In5NAs3Sb (R3m) (pressurized to 0.5 GPa) was studied in SevenNet-0 (machine-learned potential), where its volume equals 27.5 Å³ per atom.
Within SCAN+rVV10, KRbRuS2Cl4 (I-4m2) is found to have a volume of 24.7 Å³ per atom.
Within r2SCAN+D4, mercury(I) nitrite (P21/c) (pressurized to 1.5 GPa) is found to have a volume of 15.5 Å³ per atom.
Within BLYP, BaPtZnIn (R3m) is found to have a volume of 28.3 Å³ per atom.
HfNiP (P-6m2) ((0001) biaxial strain, ε = +2.4%) was studied in r²SCAN, where its volume equals 14.7 Å³ per atom.
Within r2SCAN+D3(BJ), SiSTe (P21/c) is found to have a volume of 29.1 Å³ per atom.
Ag2InGaSe2Te2 (C2) was studied in HSE, where its volume equals 29.6 Å³ per atom.
Within HISS, AgAl7 (Cmmm) is found to have a volume of 16.4 Å³ per atom.
Within WC, Cs2AgAuTiS4 (C222) (pressurized to 1.5 GPa) is found to have a volume of 25.5 Å³ per atom.
Within GGA-PBEsol, antifluorite disodium selenide (Fm-3m) is found to have a volume of 25.8 Å³ per atom. As measured, it has a volume of 26.31 Å³/atom (diffraction).
Cs2KRhF6 (Fm-3m) was studied in GGA-PBEsol, where its volume equals 18.3 Å³ per atom.
Cd2ZnSe3 (Cm) was studied in Hartree-Fock, where its volume equals 29.2 Å³ per atom.
Within PET-MAD-S 1.6 (machine-learned potential), TiWGe2Si2 (F222) is found to have a volume of 14.4 Å³ per atom.
Ga4AlPSb4 (R3m) was studied in HISS, where its volume equals 26.7 Å³ per atom.
KNaCdTe2 (I-4m2) was studied in DFT-LDA, where its volume equals 30.3 Å³ per atom.
Within GGA-PBEsol, SbTe3 (P4/mmm) is found to have a volume of 30.8 Å³ per atom.